Calculated properties

FeCu3Co4Mn4Ni4 in I4mm, under an applied pressure of 2.5 GPa / GGA-PBE / calculated band gap E_g 0.00 eV
Cd2SnBr6, ultrathin sheet / GGA-PBE / VBM depth below vacuum 6.46 eV
Al4ZrC4 in P-3m1 / GGA-PBEsol / DOS near E_F (about ±0.4 eV) 0.124 states/eV per atom
Zn2SnSiO6 in R3, (0001) biaxial strain, ε = +1.2% / r2SCAN meta-GGA / strain component in the direction normal to (0001) -0.780 %
TiAs in P63/mmc / GGA-PBEsol / DOS near E_F (about ±0.2 eV) 0.460 states/eV per atom
Nb3Zr2N5 in R-3m / r2SCAN meta-GGA / calculated band gap E_g 0.00 eV
cubic NbN / DFT-LDA / DOS near E_F (about ±0.2 eV) 0.435 states/eV per atom / mean carrier speed at the Fermi energy 8.983 10⁵ m/s
FePt2 in I4/mmm, same cell size and shape as FeNi2 / r2SCAN meta-GGA (remark: doubtful; without LO-TO splitting) / highest phonon wavenumber at q = 0 (without LO–TO splitting) 434 cm^-1
B1 ZnO, (001) biaxial strain, ε = +3% / GGA-PBE (remark: without LO-TO splitting) / highest phonon wavenumber at q = 0 (without LO–TO splitting) 328 cm^-1; vs expt.: ZnO (P63mc): highest zone-centre phonon 552 cm⁻¹ (the silent B1 mode, at 10 K, by inelastic neutron scattering, on a single crystal)
HfW2ZrSi4 in Pm / r2SCAN meta-GGA / DOS near E_F (about ±0.4 eV) 0.458 states/eV per atom
rock-salt HfB in Fm-3m / TPSS / DOS near E_F (about ±0.2 eV) 0.550 states/eV per atom / mean carrier speed at the Fermi energy 6.824 10⁵ m/s
HfSi in P63/mmc / GGA-PBEsol / unit-cell edge length a 3.683 Å / lattice parameter c 6.629 Å / ρ 8.810 g/cm³ / mean distance to the closest neighbouring atom 2.696 Å / smallest first-neighbour distance of silicon 2.696 Å / longest Si bond length in the first coordination shell 2.696 Å; vs expt.: HfSi (FeB type, Pnma): density 10.27 g/cm³